Computed values

| Crystal | Space group | System | Method | Result | experiment |
|---|---|---|---|---|---|
| monoclinic PtPdNi$_2$Si$_4$ | Pm | biaxially strained by +1% in the (001) plane | PBE | longest Pd–X distance (X = first-shell neighbor) 2.848 angstrom; out-of-plane strain ε$_⊥$ for the (001) orientation -1.036 % | - |
| trigonal CaCd$_2$As$_2$ | P$\bar{3}$m1 | - | PBE | lattice parameter a 4.452 angstrom; length of lattice vector c 7.228 angstrom; calculated density 5.552 g/cm³; average nearest-neighbour interatomic distance 2.807 angstrom; shortest bond length from Ca to its first coordination sphere 3.081 angstrom; longest Ca–X distance (X = first-shell neighbor) 3.081 angstrom | a = 4.391, c = 7.184 Å (diffraction), density = 5.74 g/cm³ (CaAl2Si2 type, X-ray density, X-ray diffraction) |
| orthorhombic H$_2$TeO$_4$ (metatelluric acid) | P2$_1$2$_1$2$_1$ | biaxially strained by -0.75% in the (001) plane | r2SCAN+D3(BJ) | E$_{strained}$ − E$_{unstrained}$ 0.400 meV/atom; mean biaxial stress (tension positive) -0.418 GPa | - |
| monoclinic ScGa$_2$AlO$_6$ | Cm | - | PBE | average distance from the Sc site to its 4 nearest neighbors 1.956 angstrom | - |
| FeI$_2$ (iron(II) iodide) | - | free-standing 2D crystal, biaxial in-plane strain ε = -1.2% | PBE | average nearest-neighbour interatomic distance 2.818 angstrom; thickness excluding van der Waals radii 3.260 angstrom; shortest bond length from I to its first coordination sphere 2.818 angstrom; longest I–X distance (X = first-shell neighbor) 2.818 angstrom | - |
| rhombohedral Mg$_2$SnSiO$_6$ | R3 | - | MACE-MPA-0 (machine-learned potential) | bulk elastic modulus 155 GPa | - |
| trigonal TaHfCN | P3m1 | lattice fixed to that of TaNbCN | PBEsol | average nearest-neighbour interatomic distance 2.215 angstrom; average distance from the Hf site to its 6 nearest neighbors 2.263 angstrom | - |
| SnSi2 | P3m1 | on the lattice of GeSi2 | PBEsol | average nearest-neighbour interatomic distance 2.347 angstrom; average distance from the Sn site to its 4 nearest neighbors 2.433 angstrom | - |